Calculated properties

Cs4K2Ni2O7 [C2/m]; r2SCAN+rVV10; ΔE_f -1.31 eV atom⁻¹
Cs2ZnCo2Se4 [P4_2/nnm]; r2SCAN+rVV10; maximal altermagnetic spin-splitting energy 0.47 eV; average altermagnetic (AM) splitting of opposite-spin bands 0.069 eV; E(lowest non-altermagnetic order) − E(lowest altermagnetic order) 0.0 meV per magnetic atom
Zn3Ta2O8 [C2/c]; r2SCANh; calculated smallest direct gap 5.38 eV; calculated E_gap with SO coupling 5.26 eV; theoretical density 7.87 g/cm3; E_hull (compound itself excluded from the hull) 10 meV/atom [experimental value: band gap 4.5 eV (powder, UV-Vis diffuse reflectance)]
PbBi2O4 [Cmcm]; r2SCAN+rVV10; magnetic moment per atom 0.00 μB per atom
Ba3Ni4C16 [Fmmm]; r2SCAN+rVV10; calculated band gap 0.00 eV
Ti7Mo2Al3 [I4/mmm]; r2SCAN meta-GGA; atomic volume 16.2 Å^3/atom
Ba2Pd4GaSn [P2/m]; r2SCAN+rVV10; magnetic moment per atom 0.00 μB per atom
BaSrAl4O8 [Imm2]; r2SCAN meta-GGA; ΔE_f -3.34 eV atom⁻¹
SnI3 [R3]; r2SCAN+rVV10; atomic volume 40.5 Å^3/atom
Cs3SbSe4 [I-43m]; r2SCAN+rVV10; atomic volume 39.6 Å^3/atom
KGdTe4 [P4/nbm]; r2SCAN meta-GGA; theoretical density 5.62 g/cm3; E_hull (compound itself excluded from the hull) 1 meV/atom; E_coh per atom 3.42 eV atom⁻¹
Nb5Ge3B [P6_3/mcm]; r2SCAN meta-GGA; ΔE_f -0.63 eV atom⁻¹
RbSnVSe4 [P2_1]; HSE06 hybrid DFT; calculated smallest direct gap 1.90 eV
SrFeO4 [I41/amd]; r2SCAN+U; maximum on-site magnetic moment 1.38 μ_B; J_s 0.00 T; E(lowest non-FM order) − E(FM) -12 meV per magnetic atom
Zr3TiFe8 [R3m]; r2SCAN meta-GGA; magnetic moment per atom 1.17 μB per atom
Ba8Mn13Pd3O40 [P2/m]; r2SCAN+U; theoretical density 5.53 g/cm3; E_hull (compound itself excluded from the hull) 23 meV/atom